hexagonal zinc telluride (#181)
functional: DD-r²SCANH with spin-orbit coupling
calculated band gap: 1.39 eV
measured: ZnTe (F-43m): band gap = 2.26 eV

orthorhombic La2O3Te (#71)
functional: HSE06
calculated least direct gap: 1.81 eV